Computed values

At the PBEsol level, As4 Ca5 Sr3 (C2) (+1.12% shear strain between [010] and [001]) (remark: without LO-TO splitting) shows a highest optical phonon frequency at Γ of 219 cm-1.

According to HSE06, Bi1 S5 Sb1 Sn2 (R3m) (remark: doubtful: the gap is so narrow that the bands may be crossed or inverted) has a calculated smallest direct gap of 0.170 eV.

At the rVV10 level, Cl4 Na1 O1 Ta1 (C2) (-2.4% biaxial strain in the (100) plane, other dimensions held) shows a strain energy of 13.48 meV/atom and a direction-averaged in-plane stress σ_ip (positive for tension) of -4.408 GPa.

At the rVV10 level, Br3 I1 O4 Sc4 (Cm) shows a calculated band gap of 1.88 eV.

At the PBEsol level, Al1 Ga1 Zn2 (C2/m) (at 4 GPa) shows a volume per atom of 14.7 Å^3/atom.

According to PBEsol, As1 Ca2 Si1 Zn2 (P-6m2) has a volume per atom of 20.8 Å^3/atom.

According to PBEsol, CsNaTeBr4Cl2 (C2) has a ΔE_f of -1.17 eV per atom.

At the PBEsol level, B2 ScRu (Pm-3m) shows a Poisson's ratio from the Hill-averaged bulk and shear moduli of 0.335, a longitudinal acoustic velocity (polycrystalline average) of 5.542 km/s, an aggregate shear-wave velocity V_S of 2.761 km/s and a θ_D from the mean sound velocity of 366.7 K.

At the MACE-MPA-0 (machine-learned potential) level, Mg2ZrO4 (Imma) shows a softest optical mode frequency at q = 0 (negative if unstable) of 73.26 cm-1.

According to vdW-DF2, L12 TiIr3 (Pm-3m) (at 20 GPa) has a volume per atom of 14.6 Å^3/atom. Experiment gives TiIr3 (Pm-3m) at ambient pressure a volume of 14.36 Å³/atom (diffraction).

At the PET-OMat-S (machine-learned potential) level, C1 Mo1 V1 (P2/m) shows a highest phonon frequency at q = 0 for the cell used in the calculation of 725.6 cm-1 and a mixing energy relative to CV2 and CMo2 in the P-3m1 structure of -11.93 meV/atom.

At the optB88-vdW level, Au1 Ge2 Zr1 (P4/mmm) shows a calculated band gap of 0.00 eV.